formula	space group	system	method	remark	result	observed
SnGe9	R3m	-2.4% [1-100] uniaxial strain	GGA-PBE	doubtful: the k-mesh, or the interpolation on it, may be too coarse	mean density of states in a window of roughly ±0.2 eV centred on EF 0.047 states/eV per atom	-
SrAl2Si2	P-3m1	+1% [0001] uniaxial strain	GGA-PBEsol	-	mean density of states in a window of roughly ±0.2 eV centred on EF 0.146 states/eV per atom; elastic strain energy 0.609 meV atom⁻¹; axial stress under uniaxial loading (tensile positive) 0.906 GPa	-
PdNi3Ge2Si2	Pm	under biaxial strain of +0.75% in the (010) plane	GGA-PBE	-	mean density of states in a window of roughly ±0.2 eV centred on EF 0.309 states/eV per atom; elastic strain energy 0.793 meV atom⁻¹; direction-averaged in-plane stress σip (positive for tension) 0.859 GPa	-
AuAgSn8	C222	under biaxial strain of +1.5% in the (001) plane	GGA-PBEsol	doubtful	mean density of states in a window of roughly ±0.2 eV centred on EF 0.483 states/eV per atom; elastic strain energy 2.619 meV atom⁻¹	-
PtPdGeSi	P21/m	+1% biaxial strain in (100), no Poisson relaxation	optB88-vdW	-	mean density of states in a window of roughly ±0.2 eV centred on EF 0.307 states/eV per atom; elastic strain energy 2.867 meV atom⁻¹; direction-averaged in-plane stress σip (positive for tension) 2.564 GPa	-
CdZn2Sn	F-43m	-	GGA-PBE	doubtful: the k-mesh, or the interpolation on it, may be too coarse	mean density of states in a window of roughly ±0.2 eV centred on EF 0.339 states/eV per atom	-
Cs5Ag3	P3m1	-	r²SCAN+D4	-	mean density of states in a window of roughly ±0.2 eV centred on EF 0.655 states/eV per atom	-
HPTe3	R-3	-	GGA-PBEsol	-	mean density of states in a window of roughly ±0.2 eV centred on EF 0.458 states/eV per atom	-
HfZrSe2Te2	-	sheet	GGA-PBEsol	doubtful	mean density of states in a window of roughly ±0.2 eV centred on EF 0.143 states/eV per atom	-
WMo	Cmme	under biaxial strain of -1.6% in the (001) plane	r²SCAN	-	mean density of states in a window of roughly ±0.2 eV centred on EF 0.488 states/eV per atom; direction-averaged in-plane stress σip (positive for tension) -8.673 GPa	-
HfVTi2Si4	Pmm2	-	GGA-PBE	-	mean density of states in a window of roughly ±0.2 eV centred on EF 0.558 states/eV per atom	-
PbSi4CGe4	R3m	-	r²SCAN	-	mean density of states in a window of roughly ±0.2 eV centred on EF 0.220 states/eV per atom	-
Cs2DyCuCl6	Fm-3m	-	GGA-PBEsol	-	mean density of states in a window of roughly ±0.2 eV centred on EF 0.773 states/eV per atom; spin polarisation in the vicinity of the Fermi level -99.92 %; highest spin magnetic moment among all atomic sites 4.662 μB	-
HfTiBN	R3m	-	GGA-PBEsol	-	mean density of states in a window of roughly ±0.2 eV centred on EF 0.222 states/eV per atom; Fermi-surface average of vF 4.167 10⁵ m/s	-
Co5Cu	P-6m2	under biaxial strain of +3% in the (0001) plane	GGA-PBEsol	-	mean density of states in a window of roughly ±0.2 eV centred on EF 0.896 states/eV per atom; spin polarisation in the vicinity of the Fermi level -61.59 %; highest spin magnetic moment among all atomic sites 1.691 μB	-
B20 MnSi	P213	-	GGA-PBEsol	-	mean density of states in a window of roughly ±0.2 eV centred on EF 0.681 states/eV per atom; spin polarisation in the vicinity of the Fermi level -36.89 %; highest spin magnetic moment among all atomic sites 0.925 μB	ordered moment = 0.4 μB (cubic B20, for Mn, 0 K)
Li2Pd	P6/mmm	-	GGA-PBE	-	mean density of states in a window of roughly ±0.2 eV centred on EF 0.245 states/eV per atom; Fermi-surface average of vF 8.333 10⁵ m/s	-
antifluorite Mg2Sn	Fm-3m	at 2 GPa	PW91	-	mean density of states in a window of roughly ±0.2 eV centred on EF 0.070 states/eV per atom	-
Ni6AuHg	P-6m2	under biaxial strain of +2.25% in the (11-20) plane	GGA-PBEsol	-	mean density of states in a window of roughly ±0.2 eV centred on EF 1.427 states/eV per atom; spin polarisation in the vicinity of the Fermi level -66.76 %; highest spin magnetic moment among all atomic sites 0.443 μB; elastic strain energy 10.32 meV atom⁻¹; direction-averaged in-plane stress σip (positive for tension) 6.169 GPa	-
WNbS4	P-6m2	+1% biaxial strain in (0001), no Poisson relaxation	PBE+D3(BJ)	-	mean density of states in a window of roughly ±0.2 eV centred on EF 0.433 states/eV per atom; elastic strain energy 2.718 meV atom⁻¹; direction-averaged in-plane stress σip (positive for tension) 2.644 GPa	-
TaGaP	P-62m	-	DFT-LDA	-	mean density of states in a window of roughly ±0.2 eV centred on EF 0.463 states/eV per atom	-
CdSrCuO3	Imm2	-	DFT-LDA	-	mean density of states in a window of roughly ±0.2 eV centred on EF 0.122 states/eV per atom	-
ZrTa2NbN4	Cmmm	at p = 3 GPa	WC	-	mean density of states in a window of roughly ±0.2 eV centred on EF 0.381 states/eV per atom	-
W7Mo	P-4m2	-	r²SCAN+SOC	doubtful	mean density of states in a window of roughly ±0.2 eV centred on EF 0.333 states/eV per atom	-
inverse perovskite Sc3InN	-	-	TPSS	-	mean density of states in a window of roughly ±0.2 eV centred on EF 0.469 states/eV per atom	-
VS2	-	sheet	GGA-PBEsol	-	mean density of states in a window of roughly ±0.2 eV centred on EF 0.555 states/eV per atom; spin polarisation in the vicinity of the Fermi level -11.41 %; highest spin magnetic moment among all atomic sites 0.684 μB	-
Mn2CuZn	P4/mmm	-	LDA (VWN)	not the ground state	mean density of states in a window of roughly ±0.2 eV centred on EF 0.980 states/eV per atom; Fermi-surface average of vF 2.378 10⁵ m/s; spin polarisation in the vicinity of the Fermi level -60.59 %; highest spin magnetic moment among all atomic sites 3.143 μB	-
In	I4/mmm	-	PBE+D3(BJ)	-	mean density of states in a window of roughly ±0.2 eV centred on EF 0.447 states/eV per atom; Fermi-surface average of vF 14.94 10⁵ m/s	-
NbMoN2	P-3m1	-	PW91	-	mean density of states in a window of roughly ±0.2 eV centred on EF 0.447 states/eV per atom	-
TaNbC2	P4/mmm	-	GGA-PBE	-	mean density of states in a window of roughly ±0.2 eV centred on EF 0.341 states/eV per atom	-
TiIr3Si3Ge	Pm	-	TPSS	-	mean density of states in a window of roughly ±0.2 eV centred on EF 0.477 states/eV per atom	-
rhombohedral V2O3	-	[0001]–[1-100] shear strain: +1.5%	DFT-LDA	doubtful	mean density of states in a window of roughly ±0.2 eV centred on EF 0.414 states/eV per atom; spin polarisation in the vicinity of the Fermi level 6.70 %	-